Calculated properties

| Formula | Symmetry | System | Theory | Result | experimental value |
|---|---|---|---|---|---|
| W3Ta2 | Fmmm, #69 | (010) surface, 9.1 Å film | DFT-PBEsol | mean distance to the closest neighbouring atom 2.719 Å; film thickness measured between the outermost atomic centers 6.901 Å; min. internuclear distance 2.688 Å | - |
| Bi3SbSe2Te4 | Pm, #6 | - | MACE-MPA-0+D3(BJ) (machine-learned potential) | E_form -0.28 eV/atom | - |
| nickel | - | (110) surface, 7.3 Å film | DFT-PBEsol | near-Fermi-level density of states (DOS, window half-width ≈ 0.2 eV) 1.771 states/eV per atom; spin polarization near the Fermi level -82.70 %; largest on-site spin moment 0.801 μ_B | - |
| nickel(II) selenide | P4/nmm, #129 | - | PBE+D3(BJ) | mean atomic volume 16.6 A^3/atom | NiSe (P63/mmc): volume = 15.51 Å³/atom (diffraction) |
| Cd2CaC3N6 | C2/m, #12 | (010) surface, 10.7 Å film | PBE0@PBE | CBM depth below vacuum 2.04 eV | - |
| magnesium telluride | P6_3mc, #186 | (10-10) surface, 7.9 Å film | DFT-PBEsol | CBM depth below vacuum 3.68 eV | - |
| α-cristobalite silicon dioxide | - | (100) surface, 5.0 Å film | DFT-r2SCAN | theoretical minimum direct band gap 6.700 eV | bulk SiO2 (P42/mnm): optical gap = 8.75 eV (single crystal, 290 K, optical absorption threshold) |
| Li3Cl2I | I4/mmm, #139 | (100) surface, 11.6 Å film | HSEsol | IP 5.82 eV | - |
| AlIn4As5 | R3m, #160 | (11-20) surface, 4.3 Å film | RPBE | IP 5.03 eV | - |
| germanium(II) sulfide | R3m, #160 | point defect Ge_{S}^{0}, 32-atom cell, Ge-rich | DFT-PBEsol | defect formation energy 1.11 eV | - |
| InGa5P6 | P3m1 | Zn substituting for Ga (site 1 of 5), 20% Zn | DFT-PBE | lattice parameter along the a axis 3.919 Å; length of lattice vector c 19.53 Å; average bond length at the dopant site (4 nearest neighbors) 2.396 Å; change in cell volume per atom -0.426 % | - |
| MoWSi4 | - | thin film exposing the (100) face, about 8 Å thick ({001} on the underlying tetragonal axes), with Ge for the outermost Si | DFT (LDA) | near-Fermi-level density of states (DOS, window half-width ≈ 0.2 eV) 0.590 states/eV per atom | - |
| Al4As3P | P-43m, #215 | - | PW91+SOC | directionally averaged hole effective mass (harmonic mean) 0.254 m_e | - |
| TiSnSe4 | Imma | (110) surface, 5.3 Å film | DFT-r2SCAN | IP 5.88 eV | - |
| ZnCdS2 | P3m1, #156 | point defect Bi_{S} (next to 3 Cd and 1 Zn), 1 in 18 | mBJ | theoretical HOMO-LUMO gap 0.000 eV | - |
| SnZnHgS4 | I-4, #82 | - | DFT-PBEsol | lattice parameter along the a axis 5.595 Å; length of lattice vector c 10.63 Å; D_calc 5.120 g cm⁻³; mean distance to the closest neighbouring atom 2.372 Å; average distance from S to its 3 nearest neighbors 2.431 Å | - |